DFT (r2SCAN) run on Fe2GaSi [P4/mmm] finished: modulus of rigidity (G) = 124 GPa, E = 316 GPa
hybrid DFT (HSE06) run on tetragonal Sr8CdMn3Ge8O4S24 [I-4, #82] finished: computed band gap including spin-orbit coupling = 3.37 eV
r2SCAN+rVV10 run on MgHgTe2 [I-42d], (110) surface finished: E_surf = 0.35 J/m2
r2SCAN+rVV10 run on tetragonal Tb5BS4 [I4/m, #87] finished: formation energy from the elements = -2.03 eV/atom
DFT-PBEsol run on UMoC2 [Pnma], (110) surface finished: E_surf = 2.77 J/m2
DFT (r2SCAN) run on rhombohedral Sr6CdZr(BO3)6 [R-3, #148] finished: formation energy from the elements = -2.99 eV/atom
DFT (r2SCAN) run on orthorhombic BaCl2 finished: volume per atom = 29.6 Å^3/atom; vs expt.: volume 29.24 Å³/atom (diffraction)
DFT (r2SCAN) run on tetragonal Fe8Zn [I4/mmm, #139] finished: magnetic moment = 2.34 μB per atom
r2SCAN+rVV10 run on (110)-oriented orthorhombic Ba2In2O5 surface (remark: about 1.6 eV more on a face of like energy) finished: E_vac − E_CBM (semilocal DFT) = 2.54 eV, semi-local DFT ionization potential (IP) = 3.88 eV
DFT (r2SCAN) run on Ni3Cu4Zn [P4/mmm], (100) surface, no spin finished: work function = 4.38 eV
DFT (r2SCAN) run on orthorhombic Sr2SnO4 [Cmce, #64] finished: volume per atom = 14.9 Å^3/atom
RPBE run on (102)-oriented tetragonal CuMg2InS4 surface [I-42m, #121] finished: adsorption energy of atomic carbon at the GGA-RPBE level = 4.42 eV
DFT (r2SCAN) run on Ni6SnTe2 [I4mm] (remark: the magnetic order is undecided) finished: magnetic moment = 0.02 μB per atom
the study of a defect in HSE06 (with r2SCAN+rVV10's lattice and size correction) run on SbAsSe3 [Pnma], Mo on As's site finished: donor level below the CBM (HSE06) = 0.72 eV, min(ET − EV, EC − ET) for the deepest defect level in HSE06 = 0.27 eV
r2SCAN+rVV10 run on ZrF4 [I4/mmm] finished: formation energy from the elements = -3.95 eV/atom; vs expt.: ZrF4 (C2/c): formation enthalpy -445 kcal/mol (single crystal, 298 K)
r2SCAN+rVV10 run on tetragonal Hf2TcIn [P4/mmm, #123] finished: modulus of rigidity (G) = 75 GPa, E = 192 GPa
DFT (r2SCAN) run on Sr3CaMn3TiO12 [Pma2], (010) surface (remark: may be polar) finished: E_surf = 1.24 J/m2
hybrid DFT (HSE06) run on tetragonal Ba4SrAu2O8 [I4/mmm, #139] finished: computed minimum direct band gap = 2.79 eV
r2SCAN0 run on triclinic Ba3Mg8Sb(PO4)8 [P-1, #2] (remark: the magnetic order is undecided) finished: magnetic moment = 0.02 μB per atom
DFT (r2SCAN) run on LaSbS3 [P21/c], (100) surface finished: E_vac − E_VBM = 5.20 eV
DFT (r2SCAN) run on (121)-oriented tetragonal Mn2Ga3 surface [P4/m, #83] (remark: on (121), O next to Ga and Mn, H to Mn) finished: EFS(H2O dissociation, adjacent fragments, r²SCAN) = -0.61 eV
DFT (r2SCAN) run on (001)-oriented monoclinic LaCu3Si2 surface [C2/m, #12] finished: E_surf = 1.27 J/m2
r2SCAN+rVV10 run on Bi5Se8 [F-43m] finished: density ρ = 6.49 g/cm³, signed distance to the hull of all other phases (positive above) = 115 meV/atom, energy of cohesion = 2.95 eV/atom, electronic density of states at the Fermi level N(EF) = 0.60 per eV per atom
band alignment in G0W0 (on r2SCAN's bands) run on (110)-oriented cubic CdTe surface finished: G₀W₀ ionization energy (IE) of the lowest-energy facet = 6.30 eV, electron affinity from one-shot GW = 4.52 eV; vs expt.: ionisation energy 5.8 eV ((110) face); CdTe (zinc blende, F-43m): electron affinity 4.28 eV (300 K)